Computed values

formula, space group, case, lab value, functional, remark, result
MgTl2SnS4, I-42m, "gallium dopant on a tin site, 1 in 4", -, vdW-DF3-opt1, -, calculated largest gap near EF 0.599 eV; calculated electronic gap between occupied and empty levels 0.000 eV
Ba2CdTeO6, Fm-3m, "neutral Cd-on-Ba antisite, 30-atom cell", "undoped Ba2CdTeO6 (I4/m): band gap = 3.3 eV (powder, diffuse reflectance)", SCAN+rVV10, doubtful: the cell's symmetry or starting geometry may have kept it from a lower structure, calculated largest gap near EF 1.366 eV; calculated electronic gap between occupied and empty levels 1.366 eV
Zr3S4Se2, P-3m1, "bromine dopant on a selenium site, 1 in 14", -, EV93, -, calculated largest gap near EF 0.719 eV; calculated electronic gap between occupied and empty levels 0.000 eV
SrCaMgPAs, Cmc2_1, "silicon dopant on a phosphorus site, 1 in 6", -, M08-HX, "doubtful: a hybrid seldom loses a moment, so this one has probably kept a false state from its start", calculated largest gap near EF 1.957 eV; calculated electronic gap between occupied and empty levels 0.000 eV; net μ_spin per cell 0.000 Bohr magnetons; maximum site-projected spin moment 0.002 Bohr magnetons
BaMoO4, I4_1/amd, "sulfur dopant on an oxygen site, 1 in 32", "BaMoO4 (I41/a): optical gap = 4.43 eV (at an unstated temperature, by optical absorption, on a single crystal)", RS-DDH, -, calculated largest gap near EF 5.678 eV; calculated electronic gap between occupied and empty levels 5.678 eV
stannite Cu2ZnGeS4, I-42m, -, "band gap = 2.25 eV (stannite, 300 K, direct)", MN12-SX, -, calculated largest gap near EF 1.455 eV; calculated electronic gap between occupied and empty levels 1.455 eV
MgIn2Se4, P-42m, -, -, OFR2, -, calculated largest gap near EF 1.298 eV; calculated electronic gap between occupied and empty levels 1.298 eV
TlSnCl3, R3c, "neutral Sn-on-Tl antisite, 30-atom cell", -, DFT-HSE06, -, calculated largest gap near EF 1.514 eV; calculated electronic gap between occupied and empty levels 1.168 eV; net μ_spin per cell 1 Bohr magnetons; maximum site-projected spin moment 0.290 Bohr magnetons
Cd2HfSnO6, R3, -, -, DFT-PBEsol, -, calculated largest gap near EF 1.946 eV; calculated electronic gap between occupied and empty levels 1.946 eV
BaIn2As2, P2/m, "S substituting for As (site 2 of 4), 1 in 16", -, DFT-r2SCAN, -, calculated largest gap near EF 0.319 eV; calculated electronic gap between occupied and empty levels 0.000 eV
yavapaiite-type BaZrP2O8, -, -, -, r2SCAN50, -, calculated largest gap near EF 9.902 eV; calculated electronic gap between occupied and empty levels 9.902 eV
SrCu2O4, I41/a, -, -, DD-RSH-CAM, -, calculated largest gap near EF 3.182 eV; calculated electronic gap between occupied and empty levels 3.182 eV